First-principles data

Calculations on the (001) surface of GeSi5 (P2/c) (4.1 Å film, hydrogen-capped) with SG4 yield a computed minimum direct energy gap of 2.974 eV.

With HISS, we obtain for the GeTe(001) surface (P4/m, no. 83) (9.9 Å film) a computed minimum direct energy gap of 1.425 eV.

With vdW-DF2, we obtain for lutetium indium oxide (LuInO$_3$) (Pnma, no. 62) a computed minimum direct energy gap of 2.719 eV.

With N12-SX, we obtain for the (11-20) face of potassium iridium selenide (KIrSe$_2$) (R-3m, no. 166) (9.7 Å film) a computed minimum direct energy gap of 1.143 eV.

With PBEsol, we obtain for the K2NiF4-type Ba$_2$ZrO$_4$(100) surface (10.4 Å film) a computed minimum direct energy gap of 2.912 eV.

With HSE06, we obtain for the (100) face of rubidium chloride (RbCl$_3$) (P-1, no. 2) (11.0 Å film) a computed minimum direct energy gap of 3.907 eV.

Calculations on the (100) face of cadmium zinc sulfide (Cd$_4$ZnS$_5$) (Imm2, no. 44) (8.1 Å film) with PBEsol yield a computed minimum direct energy gap of 1.776 eV.

Calculations on cesium platinum nickel selenide (Cs$_2$Pt$_2$NiSe$_4$) (Fmmm, no. 69) with HLE16 yield a computed minimum direct energy gap of 1.021 eV.

With WC, we obtain for the Cs$_3$H$_2$F(110) surface (I4/mmm, no. 139) (12.2 Å film) (remark: doubtful: the pseudopotential, basis or grid may have caused an error) a computed minimum direct energy gap of 2.815 eV.

With HSE06, we obtain for MoSeTe (Imm2, no. 44) a computed minimum direct energy gap of 1.459 eV.

Calculations on the (001) surface of Rh2WO6 (P42/mnm) (9.0 Å film) with HSE06 yield a computed minimum direct energy gap of 0.913 eV.

Calculations on the ZnAlAsSe(11-20) surface (R3m, no. 160) (8.0 Å film) with PBEsol yield a computed minimum direct energy gap of 1.925 eV.

In experiments on AgCl (Fm-3m), the smallest direct gap is 5.15 eV. With TPSS, we obtain for rocksalt AgCl (Fm-3m, no. 225) a computed minimum direct energy gap of 3.094 eV.

Calculations on tantalum molybdenum rhenium selenide (TaMoReSe$_6$) (Cm, no. 8) with r²SCAN+D3(BJ) yield a computed minimum direct energy gap of 1.050 eV.

Calculations on the (100) face of hafnium platinum silicide (Hf$_2$PtSi$_2$) (P4/mbm, no. 127) (6.3 Å film) with HSE03+SOC yield a computed minimum direct energy gap of 0.456 eV.

With HSE06, we obtain for strontium osmium hydride (Sr$_2$OsH$_6$) (Fm-3m, no. 225) a computed minimum direct energy gap of 3.731 eV.

Calculations on the HgZn$_4$S$_3$Se$_2$(100) surface (Imm2, no. 44) (5.9 Å film) with HISS yield a computed minimum direct energy gap of 2.974 eV.

With HSE06, we obtain for the (110) face of cadmium mercury telluride (CdHgTe$_2$) (I-42d, no. 122) (9.2 Å film) a computed minimum direct energy gap of 1.663 eV.

As measured, PbSe0.5Te0.5 (alloy, Fm-3m) has a band gap of 0.3 eV (300 K, optical gap). With HSE12, we obtain for Pb2SeTe (P4/nmm) a computed minimum direct energy gap of 0.964 eV.

Calculations on Sr2LuNbO6 (P21/c) with r²SCAN+D3(BJ) yield a computed minimum direct energy gap of 3.626 eV.

Calculations on a sheet of 2H-WTe$_2$ (3 layers) with HSE06 yield a computed minimum direct energy gap of 1.381 eV.

Calculations on a sheet of CaFAt (P4/nmm, no. 129) (3 layers) with HSEsol yield a computed minimum direct energy gap of 4.112 eV.

With r2SCAN, we obtain for the BaBF$_5$(100) surface (Pmn2$_1$, no. 31) (12.4 Å film) a computed minimum direct energy gap of 7.717 eV.

With r²SCAN+SOC, we obtain for the (001) surface of Ta4SiSe8 (F-43m) (10.3 Å film) a computed minimum direct energy gap of 0.392 eV.

With rVV10, we obtain for a sheet of H$_3$OBr (R3m, no. 160) (3 layers) a computed minimum direct energy gap of 3.856 eV.

When ZnAs2 (P21/c) is measured, the band gap is 0.9 eV (298 K). With HISS, we obtain for ZnAs2 (P43212) a computed minimum direct energy gap of 2.082 eV.

With r²SCAN+D3(BJ)-ATM+SOC, we obtain for the (100) face of indium gallium phosphide (InGa$_2$P$_3$) (C2, no. 5) (17.7 Å film) a computed minimum direct energy gap of 1.478 eV.

With PBEsol+D3(BJ), we obtain for In$_3$Ga$_3$SeTe$_5$ (Cm, no. 8) a computed minimum direct energy gap of 0.747 eV.

Calculations on the (110) face of cadmium tin oxide (Cd$_2$SnO$_4$) (C2/m, no. 12) (12.5 Å film) with HSE06 yield a computed minimum direct energy gap of 2.253 eV.

Calculations on the (010) surface of Mg3S2Se (Immm) (10.6 Å film) with HSE06 yield a computed minimum direct energy gap of 3.532 eV.

Calculations on magnesium zinc phosphide (MgZn$_2$P$_2$) (P-3m1, no. 164) with HSE06 yield a computed minimum direct energy gap of 2.049 eV and a harmonic mean of the directional hole effective masses of 0.275 m_e.

With HSE06, we obtain for BiBO$_3$ (P2$_1$/c, no. 14) a computed minimum direct energy gap of 4.407 eV.